Simulation summary

According to PBE+U, CoLuSi2O7 (Cmme) has a lattice constant a of 7.713 Å, a lattice constant b of 13.00 Å and a lattice constant c of 4.551 Å. At the SevenNet-0 (machine-learned potential) level, HfPbLa2O6 (R-3) shows a lowest optical phonon at the zone centre (negative if imaginary) of 74.36 cm⁻¹. According to HSE06@PBE, GeSi2N4 (R3m) (+3.6% biaxial strain in the (11-20) plane) has a theoretical smallest direct gap of 3.488 eV. At the r2SCAN level, H2MnFeO4 (Pmc21) (at 6 GPa) shows a volume of 8.1 Å³/atom. At the SevenNet-l3i5+D3(BJ) (machine-learned potential) level, ordered Hf0.25Ti0.75O2 (Cm) (-1.2% biaxial strain in the (010) plane) shows an energy relative to the unstrained cell of 3.631 meV/atom and a mean in-plane stress, positive in tension of -3.894 GPa. In the lab, CdS (P63mc) shows a shear modulus of 15 GPa. In the lab, CdS (hexagonal, P63mc) shows a Young's modulus of 42 GPa (293 K, polycrystal average from single-crystal data). According to PBE, rock-salt CdS (Fm-3m) has a shear modulus (Hill average) of 32.47 GPa, a Young's modulus (Hill average) of 84.74 GPa, an elastic constant C11 of 116.9 GPa, an elastic constant C12 of 50.06 GPa and an elastic constant C44 of 31.85 GPa. Experiment gives Sb (Pm-3m) at ambient pressure a volume of 31.55 Å³/atom (diffraction). According to r2SCAN, simple cubic elemental antimony (at 0.5 GPa) has a volume of 29.2 Å³/atom. At the LAK level, Mo2Hf2C3N (R3m) shows a density of states within about 0.2 eV of the Fermi level of 0.308 states/eV per atom. According to Stillinger-Weber (force field), ordered CdSe0.25Te0.75 (R3m) (at 2 GPa) has a volume of 31.0 Å³/atom. At the r2SCAN level, ordered Sn0.25Si0.75C (P-43m) (+0.8% uniaxial strain along [111]) shows a lowest optical phonon at the zone centre (negative if imaginary) of 227.6 cm⁻¹, a mean electronic relative permittivity of 7.359 and a long-wavelength refractive index (mean over directions) of 2.713. According to PBEsol, AlMn3 (I4/mmm) (+2% biaxial strain in the (001) plane) has a volume of 12.0 Å³/atom. According to PET-OMAD-S (machine-learned potential), Si2CN4 (Aea2) (+2% biaxial strain in the (001) plane, other dimensions held) has an energy relative to the unstrained cell of 14.17 meV/atom and a mean in-plane stress, positive in tension of 8.332 GPa. At the MACE-MPA-0 (machine-learned potential) level, AlPb2SbO6 (P4/mmm) shows a bulk modulus of 145 GPa. According to HSE06@PBE, cubic rubidium tribromoplumbate (on the lattice of CsPbBr3) has a theoretical band gap of 2.16 eV. Experiment gives LiTaO3 (R3c) a smallest direct gap of 4.9 eV (298 K). At the HSE06@PBE level, lithium metatantalate (Cmcm) shows a theoretical smallest direct gap of 5.608 eV. At the PET-OMat-S (machine-learned potential) level, ordered ScIn0.5Ga0.5O3 (R3) (-0.75% biaxial strain in the (0001) plane) shows a volume of 11.7 Å³/atom. In the lab, Al (Fm-3m) shows a volume of 16.41 Å³/atom (diffraction). According to PBE, dhcp aluminium (P63/mmc) has a volume of 16.6 Å³/atom. According to r2SCAN, PbNiBO4 (Ccc2) has a magnetic moment of 0.34 μB/atom. According to PBE+U, V2Cu3AgF12 (Cmmm) has a lattice constant a of 6.764 Å, a lattice constant b of 7.454 Å and a lattice constant c of 9.668 Å. According to PBEsol, HgP2 (P43212) has a density of 6.418 g/cm³, a mean distance to the nearest neighbour of 2.282 Å, a lattice constant a of 5.259 Å, a lattice constant c of 19.65 Å and a mean distance from the Hg site to its 4 nearest neighbours of 2.551 Å. At the PBE level, InHg2AgSe4 (Cm) shows a formation energy of -0.31 eV/atom. According to PBEsol, Ta2AlLuO8 (P2) (on the lattice of LuScTa2O8) has a theoretical smallest direct gap of 3.711 eV. At the AM05 level, Sc2GaN3 (P3m1) (remark: doubtful: it includes the strain energy of another functional's geometry) shows a formation energy of -1.45 eV/atom. At the PW91 level, CsCl-type ruthenium monosilicide (Pm-3m) (+1.5% biaxial strain in the (110) plane) shows a volume of 12.9 Å³/atom.